DFT results

Formula & Symmetry & Case & Theory & Remark & Result & experiment \\
\hline
Ge2InGaTe5 & P3m1 & - & rev-vdW-DF2 & - & E$_{form}$ -0.15 eV/atom & - \\
HfGeSi$_{2}$O$_{8}$ & P1 & - & revPBE & doubtful: it includes the strain energy of another functional's geometry & E − E(C222 ordering) -100.7 meV/atom & - \\
Mg2Pd3O8 & P63mc & - & PBEsol & - & calculated E$_{g}$ (direct) 0.809 eV & - \\
α-PbO2-type stannic oxide & Pbcn & - & MACE-MPA-0 (machine-learned potential) & - & average volume per atom 12.3 Å3/atom & SnO2 (P42/mnm): volume = 11.92 Å³/atom (diffraction) \\
ordered Si$_{0.5}$Sn$_{0.5}$ & Imm2 & - & PET-MAD-S 1.6 (machine-learned potential) & - & average volume per atom 27.1 Å3/atom & - \\
SiCO$_{4}$ & Cmmm & - & LDA & - & electron effective mass 0.52 m_e & - \\
InBAsSb & R3m & - & PBE & - & ρ 5.621 g cm⁻³; nearest-neighbor distance averaged over all atoms 2.296 Å; lattice parameter a 4.027 Å; unit-cell parameter c 20.34 Å; mean distance between the boron site and the 4 closest atoms 2.346 Å & - \\
zincblende boron phosphide & F$\bar{4}$3m & +2.4% biaxial strain in the (110) plane & GFN1-xTB (tight binding) & - & calculated energy gap 1.93 eV & unstrained BP (F-43m): band gap = 2.1 eV \\